Computed values

[r²SCAN] ReAu5Bi3Sb9 in P-3: bulk modulus B0 = 81 GPa
[GGA-PBEsol] orthorhombic titanium aluminum silicide (Ti12Al7Si17) in Amm2: bulk modulus B0 = 134 GPa
[r²SCAN] CrVO4-type vanadium(III) phosphate in Cmcm: bulk modulus B0 = 120 GPa
[r²SCAN] Pt2TlIn in Pmmn: bulk modulus B0 = 115 GPa
[r²SCAN] triclinic AgIn5Hf2B8O24 in P-1: bulk modulus B0 = 160 GPa
[r²SCAN] cubic yttrium iron phosphide (YFe4P12) in Im-3: bulk modulus B0 = 166 GPa; vs measured: bulk modulus = 144 GPa (synchrotron powder XRD in diamond anvil cell to 10 GPa)
[GGA-PBEsol] orthorhombic vanadium disilicide in Cmcm: bulk modulus B0 = 159 GPa; vs measured: VSi2 (P6222): bulk modulus = 167.2 GPa (single crystal, Hill average of measured single-crystal elastic constants)
[r²SCAN] orthorhombic ThZn2Rb2SeS4 in Cmc2_1: bulk modulus B0 = 28 GPa
[r2SCAN+U] Fe2RhBO6 in P21/c: bulk modulus B0 = 206 GPa
[r²SCAN] orthorhombic Zr4Si3As4Te in Pmm2: bulk modulus B0 = 110 GPa
[r²SCAN] monoclinic strontium indium gallium arsenide (Sr3In4Ga2As6) in C2/m: bulk modulus B0 = 52 GPa
[r²SCAN] Ba2Cu2HfTe5 in C2/m: bulk modulus B0 = 38 GPa
[r²SCAN] orthorhombic thulium rhodium germanide (TmRhGe) in Pnma: bulk modulus B0 = 136 GPa
[r²SCAN] tetragonal yttrium dialuminide in I4_1/amd: bulk modulus B0 = 73 GPa; vs measured: YAl2 (Fd-3m): bulk modulus = 80 GPa
[r²SCAN] trigonal titanium tantalum tungsten carbide (TiTaWC3) in P3m1: bulk modulus B0 = 325 GPa
[r2SCAN+rVV10] orthorhombic gallium aluminum selenide (GaAlSe3) in Cmc2_1: bulk modulus B0 = 39 GPa
[r2SCAN+rVV10] β-Bi2Pd: bulk modulus B0 = 62 GPa
[r²SCAN] orthorhombic Hf2BC in Cmcm: bulk modulus B0 = 218 GPa
[r2SCAN+rVV10] tetragonal W-Zn-Al compound WZnAl2 in I4/mmm: bulk modulus B0 = 168 GPa
[r²SCAN] monoclinic hafnium tungstate in C2/c: bulk modulus B0 = 68 GPa; vs measured: HfW2O8 (α, P213): bulk modulus = 69 GPa (298 K)
[r²SCAN] LaAc2V2N6 in I4/mmm: bulk modulus B0 = 150 GPa
[r²SCAN] tetragonal manganese aluminum tin nitride (MnAl2SnN4) in I-4: bulk modulus B0 = 174 GPa
[r2SCAN+rVV10] orthorhombic AgAl(CO3)(OH)2 in Imma: bulk modulus B0 = 74 GPa
[r²SCAN] Sr3La2Te2O12 in P21/c: bulk modulus B0 = 89 GPa